DFT results

According to PET-OMAD-S (machine-learned potential), rock salt calcium sulfide (+2% strain along [001], no Poisson relaxation) has an elastic strain energy of 3.455 meV/atom and a uniaxial stress σ (positive in tension) of 2.380 GPa.
According to DFT (PBE), YInGa4N6 (space group Cm) has an a-axis length of 5.862 Å, a lattice constant b of 10.18 Å, a unit-cell edge length c of 5.354 Å, a crystal density of 5.889 g/cm³, a mean nearest-neighbour (NN) spacing of 2.011 Å and a conventional unit-cell parameter β of 90.07 °.
At the HSE06@PBE level, MgZn4O5 (space group Cm) (+1% biaxial strain in (100), no Poisson relaxation) shows a computed direct gap Eg,dir of 2.852 eV. In experiments on Zn0.8Mg0.2O (alloy, Fm-3m), the smallest direct gap is 4.73 eV (film, abstract says band gap).
According to DFT (PBE), ZrTiN2 (space group P4/mmm) (+0.5% uniaxial strain along [001]) has a softest optical mode frequency at q = 0 (negative if unstable) of 218.1 cm-1.
According to DFT-LDA, Mn2HgSn (space group Pmmm) ((100) plane strained biaxially by +4.5%) has a magnetization M of 0.00 μ_B/atom.
At the revPBE level, LuYO3 (space group P3m1) shows a heat of formation of -3.40 eV atom⁻¹.
According to r2SCAN meta-GGA, cuprous aluminum tetrachloride (space group P2/m) (remark: doubtful: it includes the strain energy of another functional's geometry) has a heat of formation of -1.30 eV atom⁻¹.
At the rSCAN level, SnPbSi2Ge4 (space group Fmm2) ((001) plane strained biaxially by -3%) shows a DOS within ~0.2 eV of EF of 0.028 states/eV per atom.
According to PBE+D3, Ge2CO2 (space group I-4m2) ((001) plane strained biaxially by +1%) has a V/N of 12.5 A^3/atom.
At the DFT (PBEsol) level, B2 ruthenium monosilicide ((110) plane strained biaxially by +3%) shows an elastic strain energy of 27.56 meV/atom and a mean in-plane stress (negative in compression) of 11.45 GPa.
At the PET-OMat-S (machine-learned potential) level, PbSi2C3 (space group P3m1) (at 3 GPa) shows a softest optical mode frequency at q = 0 (negative if unstable) of 101.9 cm-1.
At the PBE+D3(BJ) level, InGaSe2 (space group P-6m2) shows a computed direct gap Eg,dir of 0.497 eV.
According to PBE+D3(BJ), Pt3SSe3Te2 (space group P3m1) (+0.5% biaxial strain in the (0001) plane) has a V/N of 20.8 A^3/atom.
According to r2SCAN+D3(BJ), W2Se3Te (space group P3m1) has a V/N of 21.7 A^3/atom.
At the PW91 level, NiMo (space group Pm-3m) (lattice parameters set to NiFe values) shows a magnetization M of 0.00 μ_B/atom.
At the r2SCAN meta-GGA level, Li2MnN2 (space group P-3m1) (+0.75% [1-100] uniaxial strain) (remark: without LO-TO splitting) shows a top zone-centre optical mode of 684 cm-1.
According to RPBE, cubic cesium hexafluoroaluminate has a V/N of 22.2 A^3/atom. Experimentally, it has a volume of 20.26 Å³/atom (diffraction).
According to r2SCAN meta-GGA, an isolated sheet of tin disulfide (+1.5% in-plane biaxial strain) (remark: without LO-TO splitting) has a top zone-centre optical mode of 351 cm-1.
At the DFT (PBEsol) level, HgZnTe2 (space group P3m1) shows a softest optical mode frequency at q = 0 (negative if unstable) of 25.06 cm-1.
At the DFT (PBEsol) level, an isolated sheet of zirconium disulfide (uniaxially strained in-plane by +4.8%, normal to a shortest lattice vector) shows an ionization potential of 6.34 eV.
At the DFT-LDA level, BaAl2HfO6 (space group R32) shows a softest optical mode frequency at q = 0 (negative if unstable) of -246.2 cm-1.
According to DFT-LDA, TiNb2N3 (space group P-3m1) has a V/N of 10.1 A^3/atom.
At the PET-OMat-S (machine-learned potential) level, FeCo2 (space group C2/m) shows a heat of formation of 0.03 eV atom⁻¹.
At the r2SCAN meta-GGA level, TaVN2 (space group Amm2) ((001) plane strained biaxially by -0.8%) shows a V/N of 9.7 A^3/atom.